Simulation summary

Task: estimate the DFT (LDA) result for PbSc2B2O7 (R32).
Answer: average volume per atom 16.2 A^3/atom

Task: estimate the EAM (force field) result for FePt2Cu (Pmmm).
Answer: average volume per atom 12.8 A^3/atom

Q: What does CHGNet 0.3.0 (machine-learned potential) give for zinc-blende mercury(II) oxide?
A: The average volume per atom is 18.3 A^3/atom.
Experiment gives HgO (Imm2) a volume of 16.13 Å³/atom (diffraction).

Q: What does DFT-PBEsol give for C15 ScAl2 (+1.5% biaxial strain in the (001) plane)?
A: The average volume per atom is 18.2 A^3/atom.

Q: What does EAM (force field) give for TiTaW2Mo4 (R-3m) (-0.5% biaxial strain in the (0001) plane)?
A: The average volume per atom is 16.2 A^3/atom.

Task: estimate the PET-OMAD-S (machine-learned potential) result for Sb3V3N8 (Pm).
Answer: average volume per atom 16.0 A^3/atom

Task: estimate the DFT-r2SCAN result for In (Im-3m).
Answer: average volume per atom 26.5 A^3/atom
Experiment gives In (I4/mmm) a volume of 26.14 Å³/atom (diffraction).

Task: estimate the PET-OMAD-S (machine-learned potential) result for InGa3N4 (Pm) (+1% uniaxial strain along [010]).
Answer: average volume per atom 12.4 A^3/atom

Q: What does MACE-MPA-0 (machine-learned potential) give for TiNbO4 (I-4m2)?
A: The average volume per atom is 12.5 A^3/atom.

Q: What does DFT (LDA) give for GeSi5 (C2/m) (-1.5% uniaxial strain along [010])?
A: The average volume per atom is 19.9 A^3/atom.

Task: estimate the DFT-PBEsol result for Na4OsN2S (P4/mmm).
Answer: average volume per atom 16.1 A^3/atom

Q: What does rev-vdW-DF2 give for GeGa2Te4 (R-3m) (at 4.5 GPa)?
A: The average volume per atom is 24.6 A^3/atom.

Task: estimate the rev-vdW-DF2 result for InB7N8 (Amm2) (at 1 GPa).
Answer: average volume per atom 9.7 A^3/atom

Task: estimate the PET-MAD-S 1.6 (machine-learned potential) result for D023-ZrGa3 (I4/mmm).
Answer: average volume per atom 17.1 A^3/atom

Task: estimate the DFT-PBEsol result for TiGe2O6 (C2) (-3% uniaxial strain along [001]).
Answer: average volume per atom 15.0 A^3/atom

Q: What does DFT (LDA) give for antimony(III) telluride (R-3m)?
A: The average volume per atom is 31.4 A^3/atom.
Experimentally, Sb2Te3 (R-3m) has a volume of 31.97 Å³/atom (302 K, diffraction).

Task: estimate the DFT-PBE result for Sr4ScNbSe8 (C2/m) (at 6 GPa).
Answer: average volume per atom 26.3 A^3/atom

Task: estimate the DFT-PBE result for KBiHf2O6 (Amm2).
Answer: average volume per atom 14.4 A^3/atom

Task: estimate the DFT-PBE result for Hf3NbC4 (Pm-3m) (at 4 GPa).
Answer: average volume per atom 12.0 A^3/atom

Q: What does DFT-PBE give for BeZn3Te4 (Pm)?
A: The average volume per atom is 27.6 A^3/atom.

Task: estimate the PET-OMat-S (machine-learned potential) result for Li2CuCl3 (P-3m1).
Answer: average volume per atom 16.9 A^3/atom

Q: What does DFT-PBE give for InAl2AsSb2 (Cm)?
A: The average volume per atom is 29.7 A^3/atom.

Task: estimate the PBE+D3(BJ) result for Tl2Ga2SSe3 (P3m1).
Answer: average volume per atom 26.7 A^3/atom

Q: What does LDA+U give for Rb2AuCuO4 (Amm2)?
A: The average volume per atom is 19.1 A^3/atom.